Computed values

* Pb2STe [R-3m, #166], ordered R-3m structure with 25% unlike-atom pairs: DFT (PBEsol) calculated band gap 0.4 eV
* HfMgN2 [P3m1, #156]: PET-OMAD-S+D3(BJ) (machine-learned potential) B_0 185 GPa
* Li3POSe3 [Cm]: r²SCANh calculated direct band gap 3.531 eV
* AlAuAg2 [P4/mmm, #123]: DFT (PBEsol) B_0 128 GPa
* Cd3Sn2SeTe4 [I4mm, #107]: r2SCAN meta-GGA calculated band gap 0.0 eV
* CdSiO3 [R-3]: HSE06 hybrid DFT volume 10 Å^3/atom; vs measured: CdSiO3 (P21/c): volume = 12.62 Å³/atom (293 K, diffraction)
* Mg2Zn4SeTe5 [P3m1]: DFT (PBEsol) polycrystalline shear modulus in the Voigt-Reuss-Hill approximation 17.84 GPa, E_VRH 47.44 GPa, single-crystal elastic constant C11 74.68 GPa, single-crystal elastic constant C12 32.24 GPa, single-crystal elastic constant C13 29.19 GPa
* In2Au2Sr [P4/nmm, #129]: HSE12s volume 25 Å^3/atom; vs measured: In2Au2Sr (Pnma): volume = 24.10 Å³/atom (273 K, diffraction)
* Al2In3P2N2As [Pm, #6], +2% [001] uniaxial strain: HSEsol calculated band gap 0.0 eV
* MoCs2Cl4IBr [I4mm, #107]: r2SCAN meta-GGA volume 34 Å^3/atom
* Pt4RhV3 [Amm2, #38], at a pressure of 16 GPa: r2SCAN meta-GGA electronic DOS in a window of about ±0.2 eV centered on the Fermi energy 0.918 states/eV per atom
* Ru6Nb4Ta3 [R-3m, #166]: DFT (PBEsol) volume 16 Å^3/atom
* Au2Ta2C [R-3m, #166]: DFT (PBEsol) formation enthalpy -0.4 eV/atom
* Al2Zn2SiGeO8F2 [C2, #5]: r2SCAN meta-GGA hole eff. mass (directional harmonic avg.) 3.030 m₀
* Sc2SbPO6 [R3m, #160]: LAK hole eff. mass (directional harmonic avg.) 4.780 m₀
* ThLi2As2 [P-3m1, #164]: LDA+SOC formation enthalpy -1.0 eV/atom
* Ni6Pt4Co3Fe [Pm, #6]: DFT (PBEsol) net magnetization 0.9 Bohr magnetons per atom
* RhSrBaGe [R3m, #160], (0001) biaxial strain, ε = -3%: r2SCAN meta-GGA volume 33 Å^3/atom
* Au2Rh3IrLa4 [Cm, #8]: HISS+SOC electronic DOS in a window of about ±0.2 eV centered on the Fermi energy 0.468 states/eV per atom
* Bi4Cd3MgCu4 [P-43m, #215]: PET-OMAD-S (machine-learned potential) polycrystalline shear modulus in the Voigt-Reuss-Hill approximation 23.12 GPa, E_VRH 61.89 GPa, single-crystal elastic constant C11 96.35 GPa, single-crystal elastic constant C12 47.56 GPa, single-crystal elastic constant C44 22.31 GPa, Poisson's ratio (Voigt–Reuss–Hill average) 0.338
* Au8In2SnPbSb4 [Cmmm]: DFT (PBEsol) volume 23 Å^3/atom
* Al2CoPt2MnTi2 [C2, #5]: HSE06 hybrid DFT (remark: not the ground state; doubtful: it includes the strain energy of another functional's geometry) energy relative to the ordered P-4m2 structure -0.650 meV atom⁻¹
* CuCoRuTa [Pmmm, #47]: MACE-MPA-0 (machine-learned potential) (remark: without LO-TO splitting) ω_max(Γ) 241 cm⁻¹
* α′-Ag3In [Pm-3m]: vdW-DF3-opt2 frequency of the lowest Γ-point optical mode (negative values denote imaginary frequencies) 90.80 cm⁻¹